| crystal | symmetry | case | theory | remark | mean atomic volume [A^3/atom] | lab value |
|---|---|---|---|---|---|---|
| BaZrO3 | I4/mcm, tetragonal | -1% uniaxial strain along [001] | SevenNet-0 (machine-learned potential) | doubtful | 15.3 | unstrained BaZrO3 (Pm-3m): volume = 14.73 Å³/atom (diffraction) |
| 1T-SnSSe | - | +1.2% uniaxial strain along [11-20] | PET-MAD-S 1.6+D3(BJ) (machine-learned potential) | - | 24.5 | - |
| CuAlH4 | Cmmm, orthorhombic | - | PBE+D3(BJ) | - | 7.9 | - |
| InAlPAs | R3m | - | MACE-MPA-0 (machine-learned potential) | - | 24.7 | - |